Computed values

ordered Hf0.8Zr0.2Fe (No. 123) / PBEsol / average volume per atom 15 Å³/atom
Ge2MoPt2Si (No. 26) / r2SCAN / average volume per atom 16 Å³/atom
Cs2PdSe2 (No. 71) / SevenNet-l3i5+D3(BJ) (machine-learned potential) / average volume per atom 32 Å³/atom
B4Co2Ta (No. 71) / r2SCAN+rVV10 / average volume per atom 8 Å³/atom
BaMgO8Ru2 (No. 82) / MACE-MPA-0 (machine-learned potential) / average volume per atom 14 Å³/atom
BiO3Sc (No. 161) / PBEsol / average volume per atom 14 Å³/atom; vs observed: BiO3Sc (C2): volume = 13.73 Å³/atom (diffraction)
Sr4ZnIn3 (P4/mmm) / r2SCAN / average volume per atom 33 Å³/atom
In3GaV4O16 (C2) / HSE06 / average volume per atom 11 Å³/atom
Sr3Au2Ga4 (C2/m) / PET-OMat-S (machine-learned potential) / average volume per atom 26 Å³/atom
Au4Cu3InSn4 (No. 12) / r2SCAN / average volume per atom 19 Å³/atom
Pd2Ni2Zn3 (R-3m) / r2SCAN+rVV10 / average volume per atom 13 Å³/atom
NiRh4 (No. 87) / r2SCAN / average volume per atom 13 Å³/atom
AgBi2Cs3K2 (No. 12) / r2SCAN / average volume per atom 44 Å³/atom
Ag2Mn2Se6Ti (No. 162) / PBEsol / average volume per atom 20 Å³/atom
Al2Ta3W3 (No. 25) / MS1 / average volume per atom 16 Å³/atom
Ba4Ca5Se3Te6 (No. 5) / LDA / average volume per atom 33 Å³/atom
AlZr5 (No. 189) / PBEsol / average volume per atom 21 Å³/atom
HfSe6TiZr (No. 149) / r2SCAN+D3(BJ) / average volume per atom 24 Å³/atom
GdRhSi (No. 62) / PBEsol / average volume per atom 18 Å³/atom
Al3IrRu2Sc3 (No. 189) / r2SCAN / average volume per atom 17 Å³/atom
Ag2Al3Cu2 (No. 1) / PBEsol / average volume per atom 14 Å³/atom
Pb6STe5 (No. 12) / HSE06 / average volume per atom 33 Å³/atom
BiFr9Sb2 (No. 71) / r2SCAN / average volume per atom 54 Å³/atom
Po3SSr4 (No. 221) / r2SCAN / average volume per atom 37 Å³/atom